Formula & Symmetry & Case & Method & Calculated smallest valence-to-conduction band gap at the same k-point [eV] & measured \\
\hline
Sr2PbO4 & P21/c & on the lattice of Sr2GeO4 & M08-SO & 6.133 & unstrained Sr2PbO4 (orthorhombic Pbam): band gap = 1.75 eV (powder, 300 K, UV-Vis diffuse reflectance) \\
PbSi4O9 & P-6c2 & - & LAK & 3.929 & - \\